Simulation summary

B₂Al₂N₃P (Pmm2) / LDA (remark: without LO-TO splitting) / highest Γ-point phonon frequency 942 1/cm
Pb₃Zr₂TiO₉ (Amm2) / PBEsol (remark: without LO-TO splitting) / highest Γ-point phonon frequency 766 1/cm
hexagonal Na₃Sb, +2.4% biaxial strain in the (11-20) plane, other dimensions held / PBEsol (remark: without LO-TO splitting) / highest Γ-point phonon frequency 191 1/cm
MnCoNi₆ (P4/mmm) / MACE-MPA-0 (machine-learned potential) (remark: without LO-TO splitting) / highest Γ-point phonon frequency 256 1/cm
LaY (P-6m2), at 4 GPa / PET-MAD-S 1.6 (machine-learned potential) (remark: without LO-TO splitting) / highest Γ-point phonon frequency 113 1/cm
Sr3CaNb2O9 (P-3m1) / PBE (remark: without LO-TO splitting) / highest Γ-point phonon frequency 833 1/cm
In3GaTeSe3 (P3m1), at 0.5 GPa / PBE+D3(BJ) (remark: without LO-TO splitting) / highest Γ-point phonon frequency 250 1/cm
CsRbAgInI₆ (F-43m) / PET-MAD-S 1.6 (machine-learned potential) (remark: without LO-TO splitting) / highest Γ-point phonon frequency 130 1/cm
AgIn (P-6m2), +4.5% biaxial strain in the (0001) plane, other dimensions held / PET-OMat-S (machine-learned potential) (remark: without LO-TO splitting) / highest Γ-point phonon frequency 118 1/cm
ScGaN₂ (P3m1) / PBEsol (remark: without LO-TO splitting) / highest Γ-point phonon frequency 617 1/cm
WMoN2 (P3m1), +0.75% uniaxial strain along [0001] / PBEsol (remark: without LO-TO splitting) / highest Γ-point phonon frequency 729 1/cm
Sr2Ca2Bi2O (Imm2) / PBE (remark: without LO-TO splitting) / highest Γ-point phonon frequency 324 1/cm
Cu₃PSb (P-6m2) / PET-MAD-S 1.6 (machine-learned potential) (remark: without LO-TO splitting) / highest Γ-point phonon frequency 450 1/cm
wurtzite LiF (P63mc), +1% biaxial strain in the (11-20) plane / PBEsol (remark: without LO-TO splitting) / highest Γ-point phonon frequency 531 1/cm [measured: unstrained LiF (Fm-3m): highest zone-centre phonon 305.2 cm⁻¹]
anatase TiO₂ / r²SCAN (remark: without LO-TO splitting) / highest Γ-point phonon frequency 631 1/cm [measured: highest zone-centre phonon 639 cm⁻¹ (anatase, powder, Raman)]
SnSi₅ (I-4m2), on the lattice of GeSi5 / PET-OMat-S (machine-learned potential) (remark: without LO-TO splitting) / highest Γ-point phonon frequency 516 1/cm
epsilon-HfH₂ / rev-vdW-DF2 (remark: without LO-TO splitting) / highest Γ-point phonon frequency 1401 1/cm
MgAlPO₅ (P2₁/c), +3.38% shear strain between [010] and [001] / PBEsol (remark: without LO-TO splitting) / highest Γ-point phonon frequency 1154 1/cm
CeRu₂Si₂ (I4/mmm) / PBEsol (remark: without LO-TO splitting) / highest Γ-point phonon frequency 396 1/cm
t-HfO₂, +0.75% biaxial strain in the (001) plane / LDA (remark: without LO-TO splitting) / highest Γ-point phonon frequency 679 1/cm [measured: unstrained HfO2 (monoclinic, P21/c): highest zone-centre phonon 774 cm⁻¹ (highest Raman-active mode, Raman spectroscopy)]
HgZnSe₂ (P3m1), +2% uniaxial strain along [0001], other dimensions held / PBEsol (remark: without LO-TO splitting) / highest Γ-point phonon frequency 195 1/cm
chalcopyrite MgSiN₂ / PBE (remark: without LO-TO splitting) / highest Γ-point phonon frequency 851 1/cm [measured: MgSiN2 (wurtzite-derived orthorhombic, Pna21): highest zone-centre phonon 1026 cm⁻¹ (powder, Raman)]
HfZr₃S₈ (P4/mmm) / MACE-MPA-0 (machine-learned potential) (remark: without LO-TO splitting) / highest Γ-point phonon frequency 291 1/cm
Hf₃Ta₃C₄ (P3m1) / MACE-MPA-0 (machine-learned potential) (remark: without LO-TO splitting) / highest Γ-point phonon frequency 598 1/cm